Simulation summary

Within r2SCAN meta-GGA, Sr2TiFeO6 (Fm-3m) (+3% uniaxial strain along [110], other dimensions held) is found to have a calculated VBM–CBM gap of 0.00 eV.
Within DFT (PBEsol), a freestanding sheet of molybdenum(IV) selenide (MoSe2) (in-plane uniaxial ε = +1%, ⊥ shortest lattice translation) (remark: without LO-TO splitting) is found to have a top zone-centre optical mode of 355 cm-1.
SrInBi (P63/mmc) (on the lattice of SrAgBi) was studied in DFT (PBE), where its ⟨d_NN⟩ equals 3.102 Å and its In-site bond length averaged over the 3 nearest neighbours equals 2.853 Å.
In3BP2As2 (R3m, rhombohedral) was studied in DFT (PBE), where its lowest ω_opt(Γ) (< 0 if imaginary) equals 36.92 cm-1.
ordered GaP0.75As0.25 (Cm, monoclinic) (+3% [010] uniaxial strain) was studied in SCAN (remark: doubtful), where its conduction-band effective mass equals 0.12 m₀.
Within DFT (PBEsol), Al4P2AsSb (Pmm2) (+3% uniaxial strain along [001], other dimensions held) is found to have a strain energy of 6.692 meV atom⁻¹ and a tension-positive uniaxial stress of 3.136 GPa.
Within PBEsol+D3(BJ)-ATM, Na4SiGeO6 (Cm, monoclinic) (at a pressure of 6 GPa) is found to have an atomic volume of 12.0 Å^3/atom.
Zn2AsF (R3m, rhombohedral) (at a pressure of 15 GPa) was studied in DFT (PBEsol), where its atomic volume equals 12.6 Å^3/atom.
Within PET-MAD-S 1.6 (machine-learned potential), HfTi2CN2 (C2/m, monoclinic) is found to have an atomic volume of 10.5 Å^3/atom.
Within DFT (PBEsol), a freestanding sheet of iron(III) oxychloride (FeOCl) (remark: not the ground state) is found to have a DOS spin polarization near E_F of -45.46 %.
TeMoO6 (P4/mbm) (at 20 GPa) was studied in r2SCAN meta-GGA, where its volumetric change equals -9.992 %.
Al3InSc2N6 (Amm2, orthorhombic) (biaxial ε_∥ = +1%, (001) plane) was studied in PET-OMAD-S (machine-learned potential), where its atomic volume equals 10.2 Å^3/atom.
ordered Ge0.5Si0.5O2 (C2/m, monoclinic) (at a pressure of 6 GPa) was studied in DFT (PBE), where its conduction-band effective mass equals 0.38 m₀.
Pb3Ti2SnO9 (Pm) (-1.6% uniaxial strain along [010]) was studied in MACE-MPA-0 (machine-learned potential), where its atomic volume equals 14.7 Å^3/atom.
ordered In0.5Al0.5N (P3m1, trigonal) ([1-100]–[0001] shear strain: +3.6%) was studied in DFT (PBE), where its strain energy equals 3.215 meV atom⁻¹ and its shear stress equals 2.154 GPa.
SnHfS4 (P-4m2, tetragonal) was studied in DFT (PBEsol), where its atomic volume equals 20.9 Å^3/atom.
VHf2Sb3 (Cmcm, orthorhombic) was studied in DFT (PBE), where its magnetization M equals 0.00 Bohr magnetons per atom.
Al2Hf4CN (P-3m1, trigonal) was studied in DFT (PBE) (remark: doubtful: it includes the strain energy of another functional's geometry), where its formation energy equals -0.88 eV atom⁻¹.
Within r2SCAN meta-GGA, HfZrPb2O6 (Pmm2, orthorhombic) is found to have a conduction-band effective mass of 0.33 m₀.
Within revPBE, β-nickel monoaluminide (biaxial ε_∥ = +1%, (001) plane) is found to have a density of states N(E) averaged over approximately E_F ± 0.2 eV of 0.435 states/eV per atom and a mean magnitude of the group velocity on the Fermi surface of 7.102 10⁵ m/s.
WC-type molybdenum monophosphide was studied in DFT (PBE), where its atomic volume equals 14.6 Å^3/atom. As measured, it has a volume of 14.35 Å³/atom (diffraction).
Within PET-OMAD-S (machine-learned potential), ordered Hf0.5Zr0.5N (C2/m, monoclinic) is found to have an atomic volume of 12.0 Å^3/atom.
aluminium antimonide (AlSb) was studied in DFT (PBEsol), where its atomic volume equals 29.2 Å^3/atom. Experiment gives AlSb (F-43m) a volume of 28.86 Å³/atom (diffraction).
Within PBE+D3(BJ), GaSbCl3I3 (P3, trigonal) is found to have an elastic stiffness coefficient c13 of 2.75 GPa, an elastic stiffness coefficient c33 of 16.88 GPa, an elastic stiffness coefficient c44 of 2.60 GPa and a Poisson's ratio (Voigt–Reuss–Hill average) of 0.283.
SnZnTi6 (P-6m2, hexagonal) was studied in PET-OMAD-S (machine-learned potential), where its formation energy equals -0.21 eV atom⁻¹.
Within DFT (PBE), ZnCdSSe (P3m1, trigonal) (biaxial ε_∥ = +1%, (0001) plane) is found to have a calculated VBM–CBM gap of 1.08 eV. In experiments on Cd0.5Zn0.5S0.5Se0.5 (wurtzite, P63mc), the band gap is 2.45 eV (film, 300 K, optical transmission).
Within DFT (PBE), MgZn3O4 (P3m1) (-3% uniaxial strain along [0001]) (remark: doubtful) is found to have a mean clamped-ion dielectric constant of 4.398.
Within DFT (PBEsol), SnCdCu2O4 (P-3m1, trigonal) ([1-100]–[11-20] shear strain: +2.4%) is found to have a magnetization M of 0.08 Bohr magnetons per atom.
Within HSE06 hybrid DFT, ZrMnO3 (R-3, rhombohedral) is found to have a calculated direct gap E_g,dir of 4.580 eV and a highest spin magnetic moment among all atomic sites of 4.574 μB.
Within r²SCAN+rVV10, SnCdSe2 (P4mm, tetragonal) is found to have a density of states N(E) averaged over approximately E_F ± 0.2 eV of 0.134 states/eV per atom.
Within DFT (PBE), Bi2MnCr (P-3m1, trigonal) is found to have a magnetization M of 1.74 Bohr magnetons per atom.
Within DFT (PBEsol), ZrTa4C5 (R-3m) (+1.6% uniaxial strain along [0001]) is found to have an atomic volume of 11.4 Å^3/atom.